Crystal	Space group	System	experiment	Method	Result
orthorhombic antimony sulfobromide (SbSBr)	No. 62	-	-	r2SCAN+rVV10	energy of formation -0.52 eV/atom
Ti3Tl	Pm-3m	no spin	-	r2SCAN meta-GGA	volume 18.1 Å³/atom
cubic Rb$_2$LiLuF$_6$	No. 225	-	-	r2SCAN meta-GGA	density 5.11 g/cm³; cohesive energy 4.86 eV/atom
triclinic MgNiF$_5$	No. 2	-	-	r2SCAN+U	calculated band gap 1.50 eV
rhombohedral MnZrTe$_3$	No. 148	-	-	r2SCAN meta-GGA	magnetisation μ0M in r2SCAN 0.00 T
monoclinic NaH$_2$BS$_3$O$_{12}$	No. 5	-	-	r2SCAN+rVV10	volume 14.3 Å³/atom
orthorhombic BaAg$_2$Te$_2$	No. 62	-	-	HSE06 hybrid DFT	calculated least direct gap 1.48 eV
rhombohedral YAc$_3$Te$_6$	No. 167	compare: mixture	-	LDA against the same mixture	energy in LDA above the mixture of its competing phases 30 meV per atom
CrAsS	P213	-	-	r2SCAN meta-GGA	energy of formation -0.60 eV/atom
orthorhombic ZrIrAs	No. 62	non-spin-polarized	-	DFT (PBE)	energy of formation -0.89 eV/atom
hexagonal Hg$_3$BeTe$_2$Cl$_4$	No. 186	-	-	r2SCAN+rVV10	density 5.56 g/cm³; energy above competing phases 19 meV/atom; cohesive energy 2.51 eV/atom
orthorhombic Cs$_2$TiS$_3$	No. 63	-	-	r2SCAN+rVV10	volume 30.6 Å³/atom
trigonal Mg$_2$Hf$_7$Os$_3$Rh$_6$	No. 164	-	-	DFT (PBE)	energy of formation -0.76 eV/atom
hexagonal HfRhGe	No. 189	-	-	DFT (PBEsol)	net moment 0.00 μB/atom
monoclinic Ni$_3$O$_4$	No. 12	-	-	r2SCAN+U	density 5.83 g/cm³; energy above competing phases 45 meV/atom; states at Fermi level 0.12 per eV per atom
K2Li3InS4	P42/mcm	-	-	DFT (PBE)	energy of formation -1.18 eV/atom
orthorhombic barium monoferrite (BaFe$_2$O$_4$)	No. 40	transition: Néel	BaFe2O4 (orthorhombic, Cmc21): Néel temperature = 880 K	r2SCAN+U fit to orders, Monte Carlo	Néel temperature by the fit to orders 818 K
LaI3	R-3	-	LaI3 (Cmcm): band gap = 3.3 eV	r2SCAN+rVV10	calculated band gap 3.23 eV
Cs2NaLaH6	Fm-3m	-	-	DFT (PBE)	volume 21.9 Å³/atom
TiPt2	I4/mmm	-	-	r2SCAN meta-GGA	calculated band gap 0.00 eV
orthorhombic LaRhZn	No. 62	-	-	r2SCAN meta-GGA	density 8.29 g/cm³; energy above competing phases 7 meV/atom; cohesive energy 4.31 eV/atom; states at Fermi level 0.49 per eV per atom
trigonal lithium zirconium nitride (Li$_2$ZrN$_2$)	No. 164	-	-	DFT (PBE)	density 4.32 g/cm³; cohesive energy 5.13 eV/atom
Li2AlVO4	Imma	-	-	r2SCAN+U	largest atomic moment 1.52 μB; magnetisation 0.00 T; lead of parallel spins over the best other order -3 meV per magnetic atom
triclinic PHF$_2$	No. 2	-	-	r2SCAN+D4	net moment 0.00 μB/atom
orthorhombic Sc$_2$TcO$_5$	No. 63	-	-	r2SCAN meta-GGA	density 4.31 g/cm³; energy above competing phases 63 meV/atom; cohesive energy 6.54 eV/atom
monoclinic SrCr$_2$O$_4$	No. 11	-	-	r2SCAN+rVV10	net moment 0.00 μB/atom
tetragonal CsCo$_2$AsTe	No. 107	-	-	r2SCAN meta-GGA	energy of formation -0.33 eV/atom
trigonal trifluoroborane (BF$_3$)	No. 152	-	-	r2SCAN+D4	net moment 0.00 μB/atom
monoclinic ReOF$_2$	No. 9	-	-	a study of an altermagnet's splitting in HSE06 (with r2SCAN's k-mesh correction)	mean altermagnetic splitting in HSE06 0.024 eV
Cd3AsI3	Cmc21	-	-	DFT (PBE)	net moment 0.00 μB/atom
TlCl2	I4/mcm	-	-	r2SCAN+rVV10	bulk modulus 20 GPa
tetragonal Cu$_2$FeNbS$_4$	No. 111	-	-	DFT (PBE)	energy of formation -0.56 eV/atom